DFT results

According to PET-MAD-S 1.6 (machine-learned potential), Ag2PdBa (space group R-3m, #166) has an average volume per atom of 25.7 Å3/atom.

According to EAM (force field), Ni2PtPd5Co4 (space group P1, #1) has an average volume per atom of 13.1 Å3/atom.

At the DFT-r2SCAN level, NiCo5V2 (space group I4/mmm, #139) (remark: doubtful) shows an average volume per atom of 10.8 Å3/atom.

According to LAK, IrSr2Ba2S6 (space group R32, #155) has an average volume per atom of 26.4 Å3/atom.

According to DFT-PBEsol, Re6Fe6Al3Ga (space group Fmm2) has an average volume per atom of 13.0 Å3/atom.

At the vdW-DF3-opt2 level, Sc8Bi3SbS4 (space group Fmm2) shows an average volume per atom of 21.9 Å3/atom.

According to DFT-r2SCAN, Ag2SbTe2Se (space group Cmc21) has an average volume per atom of 30.7 Å3/atom.

According to PET-OMAD-S (machine-learned potential), ordered Sr3As1.5P0.5 (space group Cm, #8) has an average volume per atom of 31.0 Å3/atom.

According to PET-OMat-S (machine-learned potential), AlGaS3 (space group Pnma, #62) has an average volume per atom of 21.5 Å3/atom.

At the DFT-PBEsol level, Al3PtW2 (space group R-3m, #166) shows an average volume per atom of 14.5 Å3/atom.

At the rVV10 level, Hf3Se4Te2 (space group C2/m, #12) shows an average volume per atom of 28.0 Å3/atom.

According to DFT-r2SCAN, ScMg4Se5 (space group I4/mmm, #139) has an average volume per atom of 20.6 Å3/atom.

According to DFT-PBEsol, ordered Cd0.5Hg0.5Se0.25Te0.75 (space group Cm, #8) has an average volume per atom of 33.0 Å3/atom.

According to PET-OMat-S (machine-learned potential), Bi5Sc10Sb3Te2 (space group Amm2, #38) has an average volume per atom of 26.5 Å3/atom.

According to DFT-r2SCAN, Ag2LiCl3 (space group I4/mmm, #139) has an average volume per atom of 20.3 Å3/atom.

At the DFT-r2SCAN level, Pd2Se3 (space group R-3c, #167) shows an average volume per atom of 20.4 Å3/atom.

At the DFT-PBEsol level, NiIrSi (space group F-43m, #216) shows an average volume per atom of 13.3 Å3/atom.

According to DFT-PBEsol, ordered In2BiSe0.5S0.5 (space group F222, #22) has an average volume per atom of 26.6 Å3/atom.

According to PET-OMat-S (machine-learned potential), AlCo2Nb2 (space group C2/m, #12) has an average volume per atom of 14.5 Å3/atom.

According to r²SCAN-L, Al2AuPtCa (space group Fmm2, #42) has an average volume per atom of 19.7 Å3/atom.

According to r²SCAN+D3(BJ), ordered Hf0.5Zr0.5Se2 (space group P2/m, #10) has an average volume per atom of 26.0 Å3/atom.

At the DFT-PBEsol level, AlAg2SrSe4 (space group I222, #23) shows an average volume per atom of 23.8 Å3/atom.

At the MACE-MPA-0 (machine-learned potential) level, indium(III) antimonide (space group P4/nmm, #129) shows an average volume per atom of 31.2 Å3/atom. As measured, InSb (F-43m) has a volume of 33.85 Å³/atom (diffraction).

At the DFT-HSE06 level, Al4SnInNi8Y2 (space group C2/m, #12) shows an average volume per atom of 15.4 Å3/atom.

At the DFT-PBEsol level, Ir2Pt (space group P-3m1) shows an average volume per atom of 14.4 Å3/atom.

According to MACE-MPA-0 (machine-learned potential), IrWHf2O8 (space group Cmm2, #35) has an average volume per atom of 12.2 Å3/atom.

At the DFT-r2SCAN level, YNa2KBrCl5 (space group P1, #1) shows an average volume per atom of 28.8 Å3/atom.

According to DFT-r2SCAN, Fe6V7 (space group R-3m, #166) (remark: doubtful) has an average volume per atom of 12.3 Å3/atom.

According to r²SCAN+D4, LaAt3 (space group Cmcm, #63) has an average volume per atom of 43.3 Å3/atom.

At the MACE-MPA-0 (machine-learned potential) level, ordered Sr0.5Ca1.5PdNiAs4 (space group Cm, #8) shows an average volume per atom of 20.4 Å3/atom.

At the DFT-r2SCAN level, AuAgLa6O12 (space group C2/m, #12) shows an average volume per atom of 15.5 Å3/atom.

According to DFT-r2SCAN, Ga4InP3NSb (space group Cm, #8) has an average volume per atom of 20.6 Å3/atom.